Simulation summary

| Compound | Space group | Method | Volume [Å³ per atom] | experimental value |
|---|---|---|---|---|
| MoPdCu$_2$Te$_4$ | P$\bar{4}$2m | DFT (r2SCAN) | 26.2 | - |
| PdNi$_5$Ta$_2$ | P4/mmm | DFT (r2SCAN) | 12.6 | - |
| In$_2$TeO$_6$ | P321 | r²SCAN+rVV10 | 12.3 | - |
| Nb$_5$S$_2$ | I4/mmm | r²SCAN+rVV10 | 17.1 | - |
| Ru$_3$Th | Pmma | DFT (r2SCAN) | 18.0 | - |
| BaPdSnS4 | I4/mcm | DFT (r2SCAN) | 27.9 | - |
| Sn$_2$Ga$_3$Ni$_4$ | I4/mmm | DFT (PBEsol) | 14.6 | - |
| ZnBeScPO$_4$F$_4$ | I$\bar{4}$m2 | DFT (r2SCAN) | 10.2 | - |
| AlMg$_3$NaTe$_5$ | P2$_1$3 | r²SCAN+rVV10 | 31.6 | - |
| CuZnAlTe3 | Cm | r²SCAN+rVV10 | 27.4 | - |
| VWMn2Fe2AlSi | P-4m2 | DFT (r2SCAN) | 11.6 | - |
| Sn$_2$HfMg$_2$Se$_8$ | P2$_1$2$_1$2$_1$ | r²SCAN+rVV10 | 25.7 | - |
| OsAs2Se | P21/c | DFT (PBEsol) | 19.4 | - |
| Cs2AgScCl6 | Fm-3m | r²SCAN+rVV10 | 27.9 | - |
| LiAgCuMg4In2AlS10 | C2 | DFT (r2SCAN) | 22.0 | - |
| Li2Ni5H3 | I4/mmm | DFT (r2SCAN) | 8.3 | - |
| SnRu$_4$Hf$_2$Ge | P4/mmm | DFT (r2SCAN) | 15.7 | - |
| Sn$_7$InCd$_7$Ag$_{16}$GdTe$_{16}$Se$_{16}$ | Cmm2 | r²SCAN+rVV10 | 30.0 | - |
| Ti3Ni | P42/nbc | DFT (r2SCAN) | 15.4 | - |
| AlGaO$_3$ | R3c | DFT (r2SCAN) | 9.0 | - |
| BaSi$_2$ | Fd$\bar{3}$m | r²SCAN+rVV10 | 28.8 | BaSi2 (P-3m1): volume 25.20 Å³/atom (diffraction) |
| Mn$_4$Y$_3$CaSrK$_3$O$_{16}$ | P$\bar{1}$ | DFT (r2SCAN) | 12.4 | - |
| Mg$_8$Se$_2$S$_5$Cl$_2$ | Immm | r²SCAN+rVV10 | 19.0 | - |
| Zn$_3$CuY$_4$ | Im$\bar{3}$m | DFT (r2SCAN) | 22.2 | - |